Computed values

* Hg1 N2 Sn1 (112̄0) (space group R3m), 3.6 Å thick film: DFT (PBE) conduction band minimum below the vacuum level 4.39 eV
* InGaN2 (space group Pmc21), (010) surface, 5.9 Å film: HSE06@PBE conduction band minimum below the vacuum level 4.27 eV
* GeSb₂Te₄ (GST124) (space group R3m), 2D form, 1L: DFT-LDA (remark: doubtful) conduction band minimum below the vacuum level 4.35 eV
* Cd1 O2 Sn1, 2D form: WC (remark: doubtful) conduction band minimum below the vacuum level 2.97 eV
* cubic gallium(III) phosphide (110), 7.7 Å thick film: HSE06@PBE conduction band minimum below the vacuum level 3.94 eV [experiment: electron affinity 3.74 eV ((110) face, photoemission ionisation energy less the band gap)]
* HfSiO₄ (hafnium orthosilicate) (space group Cmmm), (010) facet, 9.8 Å thick film: DFT (PBEsol) conduction band minimum below the vacuum level 5.82 eV
* Ge3 Si1 (010) (space group Imm2), H-passivated thin film, t = 6.5 Å: HSE06 hybrid DFT conduction band minimum below the vacuum level 3.35 eV
* orthorhombic palladium disulfide (space group Pbca), 2D form, 1L: DFT-LDA conduction band minimum below the vacuum level 4.68 eV
* Ge2 S5 Sb2 (space group P3̄m1), 2D form, 2L: rev-vdW-DF2 conduction band minimum below the vacuum level 5.10 eV
* Ga2AlN3 (space group P3m1), (11-20) surface, 8.0 Å film: HSE06 hybrid DFT conduction band minimum below the vacuum level 3.57 eV
* WSeTe (space group P63mc), sheet, 1 layer: PBE+D3(BJ) (remark: doubtful) conduction band minimum below the vacuum level 3.81 eV
* orthorhombic germanium monosulfide, 2D form, 2L: HSE06@PBE conduction band minimum below the vacuum level 3.18 eV [experiment: GeS (Pnma): electron affinity 4.11 eV (photoemission ionisation energy minus band gap)]
* ScZnAlO4 (space group R3m), (11-20) surface, 6.5 Å film: DFT (PBE) conduction band minimum below the vacuum level 2.74 eV
* Hg2SeTe (space group P3m1), (11-20) surface, 9.1 Å film: HSE06 hybrid DFT conduction band minimum below the vacuum level 4.46 eV
* In3NPAs (space group P3m1), (11-20) surface, 6.0 Å film: DFT (PBE) conduction band minimum below the vacuum level 4.26 eV
* Al1 As2 In2 P1 (010) (space group Cm), 4.1 Å thick film: PBE+D3(BJ) conduction band minimum below the vacuum level 3.61 eV